According to rVV10, trigonal Sc2Ge2Te5 (space group P-3m1) (remark: without LO-TO splitting) has a highest zone-center phonon frequency of 227 cm-1.

According to PBE, tetragonal diplatinum silicide (space group I4/mmm) (biaxially strained by +1% in the (001) plane) (remark: without LO-TO splitting) has a highest zone-center phonon frequency of 324 cm-1.

According to TPSS, CsCl-type ScRu (at 8 GPa) (remark: without LO-TO splitting) has a highest zone-center phonon frequency of 242 cm-1.

At the LDA level, rhombohedral InBNP (space group R3m) (remark: without LO-TO splitting) shows a highest zone-center phonon frequency of 988 cm-1.

According to PET-MAD-S 1.6 (machine-learned potential), tetragonal ThCu2Ge2 (space group P4/nmm) (remark: without LO-TO splitting) has a highest zone-center phonon frequency of 253 cm-1.

At the PET-OMAD-S (machine-learned potential) level, trigonal GaAlBN3 (space group P3m1) (remark: without LO-TO splitting) shows a highest zone-center phonon frequency of 1079 cm-1.

According to r2SCAN, trigonal Zn2STe (space group P3m1) (biaxially strained by -2.25% in the (11-20) plane) (remark: without LO-TO splitting) has a highest zone-center phonon frequency of 316 cm-1.

At the SevenNet-l3i5 (machine-learned potential) level, monoclinic PdCo3Ge2Si2 (space group Pm) (remark: doubtful: it relaxed to a cell whose proportions differ from the given one's by over 8%; without LO-TO splitting) shows a highest zone-center phonon frequency of 372 cm-1.

According to PBEsol, tetragonal MoCoAl2 (space group P4/mmm) (remark: without LO-TO splitting) has a highest zone-center phonon frequency of 373 cm-1.

At the MACE-MPA-0 (machine-learned potential) level, trigonal InGa3Al2N6 (space group P3m1) (remark: without LO-TO splitting) shows a highest zone-center phonon frequency of 766 cm-1.

According to PET-MAD-S 1.6+D3(BJ) (machine-learned potential), rhombohedral aluminum(III) oxide (space group R3m) (uniaxial strain ∥ [0001]: +1.2%) (remark: without LO-TO splitting) has a highest zone-center phonon frequency of 883 cm-1. In experiments on unstrained Al2O3 (corundum, R-3c), the highest zone-centre phonon is 751 cm⁻¹ (ceramic, Raman backscattering).

At the rev-vdW-DF2 level, trigonal NbMoSe3S (space group P3m1) (remark: without LO-TO splitting) shows a highest zone-center phonon frequency of 376 cm-1.

At the PET-MAD-S 1.6 (machine-learned potential) level, monoclinic hafnium titanate (space group P2_1/c) (uniaxial strain ∥ [100]: -2%) (remark: without LO-TO splitting) shows a highest zone-center phonon frequency of 802 cm-1.

At the MACE-MPA-0 (machine-learned potential) level, tetragonal Ga2AlC2 (space group I4/mmm) (remark: doubtful: it relaxed to a cell whose proportions differ from the given one's by over 8%; without LO-TO splitting) shows a highest zone-center phonon frequency of 778 cm-1.

According to r2SCAN+D3(BJ), Zn2SnGeN4 (space group Pc) (remark: without LO-TO splitting) has a highest zone-center phonon frequency of 740 cm-1.

At the MACE-MPA-0 (machine-learned potential) level, tetragonal La3YO4Cl4 (space group I4mm) (remark: without LO-TO splitting) shows a highest zone-center phonon frequency of 510 cm-1.

At the MACE-MPA-0 (machine-learned potential) level, rhombohedral InAlO3 (space group R3c) (remark: without LO-TO splitting) shows a highest zone-center phonon frequency of 650 cm-1.

According to GFN1-xTB (tight binding), monoclinic SnSi7C8 (space group Pm) (remark: without LO-TO splitting) has a highest zone-center phonon frequency of 849 cm-1.

At the PBEsol level, Li2MnO2 (space group P-3m1) (remark: without LO-TO splitting) shows a highest zone-center phonon frequency of 571 cm-1.

According to MACE-MPA-0 (machine-learned potential), rhombohedral In2GaAlO6 (space group R3) (remark: without LO-TO splitting) has a highest zone-center phonon frequency of 631 cm-1.

At the PBEsol+D4 level, rock-salt burnt lime (space group Fm-3m) (+3% (001) biaxial strain, out-of-plane dimension fixed) (remark: without LO-TO splitting) shows a highest zone-center phonon frequency of 287 cm-1. When unstrained CaO (Fm-3m) is measured, the highest zone-centre phonon is 295 cm⁻¹ (infrared dielectric response).

According to r2SCAN, OsSb2 (space group Pnnm) (-1% uniaxial strain along [100]) (remark: without LO-TO splitting) has a highest zone-center phonon frequency of 235 cm-1.

At the PET-OMAD-S (machine-learned potential) level, trigonal Hf2VCN2 (space group P3m1) (remark: without LO-TO splitting) shows a highest zone-center phonon frequency of 642 cm-1.

At the GFN1-xTB (tight binding) level, hexagonal-diamond germanium (space group P6_3/mmc) (biaxially strained by -2.4% in the (10-10) plane) (remark: without LO-TO splitting) shows a highest zone-center phonon frequency of 246 cm-1. In experiments on unstrained Ge (4-layer polytype, P63/mmc), the highest zone-centre phonon is 299 cm⁻¹ (powder, Raman).